First-principles data

CaLaTi2O6 (space group Fm-3m), at 6 GPa by DFT-r2SCAN => V/N 11.5 Å³ per atom
rhombohedral Hg2SeTe (space group R-3m, No. 166) by DFT-PBE => density of states N(E) averaged over approximately EF ± 0.2 eV 0.589 states/eV per atom, mean magnitude of the group velocity on the Fermi surface 5.943 10⁵ m/s
trigonal magnesium zinc oxide (MgZn3O4) (space group P3m1, No. 156), -2% [0001] uniaxial strain by HSE06@PBE => calculated Eg 2.93 eV [lab value: Mg0.25Zn0.75O (alloy, wurtzite, P63mc): band gap 3.8 eV (film, 300 K, optical absorption)]
cubic perovskite KNiF3 (space group Pm-3m), +3% biaxial strain in the (001) plane, other dimensions held by DFT-PBE => maximum phonon frequency at Γ (simulation cell) 418.9 cm-1, largest on-site spin moment 1.572 μ_B, strain-induced change in total energy 12.21 meV/atom, half-trace of the in-plane stress tensor (compression negative) 4.498 GPa [lab value: unstrained KNiF3 (perovskite, Pm-3m): ordered moment 2.2 μB (for Ni)]
Mo2PtAg (space group Pmm2) by PET-OMAD-S (machine-learned potential) => Hill shear modulus 99.68 GPa, Young's modulus E in the Hill approximation 263.0 GPa, Poisson's ratio (Voigt–Reuss–Hill average) 0.319, isotropic aggregate VP 5.275 km/s, aggregate shear-wave velocity VS 2.719 km/s, Debye temperature (elastic) 365.6 K
α-cadmium(II) sulfate, +3% isotropic strain within the (001) plane by AM05 => lowest Γ-point phonon frequency excluding acoustic modes (imaginary reported as negative) 49.98 cm-1
rhombohedral Ga3AlP3N (space group R3m, No. 160) by DFT-PBEsol => V/N 17.5 Å³ per atom
Ga4NAs3 (space group Cmmm), at 12 GPa by DFT (LDA) => density of states N(E) averaged over approximately EF ± 0.2 eV 0.318 states/eV per atom
La4Y2O9 (space group C2/m), -2.25% biaxial strain in the (100) plane, other dimensions held by DFT-PBEsol => effective mass of electrons 1.22 m_e
monoclinic zirconium tungsten titanium silicide (ZrW2TiSi4) (space group Pm, No. 6), -1.5% isotropic strain within the (001) plane by DFT-r2SCAN => density of states N(E) averaged over approximately EF ± 0.2 eV 0.632 states/eV per atom
tetragonal magnesium zinc oxide (MgZn2O3) (space group I-4m2, No. 119), -2.4% isotropic strain within the (001) plane by revPBE => strain-induced change in total energy 4.966 meV/atom, half-trace of the in-plane stress tensor (compression negative) -2.625 GPa
trigonal Cd4GeSiO8 (space group P3m1, No. 156) by SevenNet-l3i5 (machine-learned potential) => Hill shear modulus 21.87 GPa, Young's modulus E in the Hill approximation 60.88 GPa, c11 101.2 GPa, c12 79.90 GPa, c13 77.22 GPa, c33 214.5 GPa
W2S3Te (space group P3m1), -1% uniaxial strain along [1-100] by rev-vdW-DF2 => V/N 19.5 Å³ per atom
4H-germanium, +2.25% isotropic strain within the (0001) plane by GFN1-xTB (tight binding) (remark: without LO-TO splitting) => maximum zone-center phonon frequency (no LO-TO splitting) 220 cm-1 [lab value: unstrained Ge (diamond type, Fd-3m): highest zone-centre phonon 301 cm⁻¹ (Raman scattering)]
orthorhombic zirconium titanate (space group Cmmm, No. 65), +1% isotropic strain within the (001) plane by DFT-r2SCAN (remark: doubtful) => effective mass of electrons 0.93 m_e
tetragonal BST 50/50 (space group P4mm, No. 99), +0.8% isotropic strain within the (001) plane by PET-MAD-S 1.6+D3(BJ) (machine-learned potential) => strain-induced change in total energy 1.599 meV/atom, half-trace of the in-plane stress tensor (compression negative) 2.572 GPa
cubic SiSn (space group Fm-3m, No. 225) by GFN1-xTB (tight binding) => V/N 19.6 Å³ per atom
orthorhombic InSbTe3 (space group Amm2, No. 38) by DFT (LDA) => V/N 31.6 Å³ per atom
WMoCo6 (space group P-6m2), -0.5% biaxial strain in the (0001) plane by DFT-PBEsol => density of states N(E) averaged over approximately EF ± 0.2 eV 0.794 states/eV per atom, spin polarization near EF -1.88 %, largest on-site spin moment 0.315 μ_B, strain-induced change in total energy 1.247 meV/atom, half-trace of the in-plane stress tensor (compression negative) -3.178 GPa
WC-type molybdenum mononitride, +1.6% isotropic strain within the (0001) plane by DFT-PBEsol (remark: without LO-TO splitting) => maximum zone-center phonon frequency (no LO-TO splitting) 497 cm-1
monoclinic lithium indium vanadium oxide (Li4InVO6) (space group Cm, No. 8), -1% isotropic strain within the (001) plane by DFT-PBEsol => V/N 11.4 Å³ per atom
In2GaAs3 (space group P3m1), on the lattice of In2GaP3 by DFT-HSE06 => calculated Eg 0.79 eV
rhombohedral sodium tantalum sulfide (NaTaS3) (space group R3c, No. 161) by vdW-DF-cx => V/N 20.9 Å³ per atom
hcp zinc metal (space group P6_3/mmc, No. 194) by rev-vdW-DF2 => V/N 14.8 Å³ per atom [lab value: volume 15.21 Å³/atom (diffraction)]